Simulation summary

r²SCAN+U run on γ-Fe2SiO4 (space group Fd-3m) finished: G = 66 GPa, Young's modulus = 178 GPa [expt.: shear modulus = 73.6 GPa (ultrasonic interferometry); Fe2SiO4 (Pnma): Young's modulus = 141 GPa (296 K, from the bulk modulus and Poisson's ratio measured by Chung)]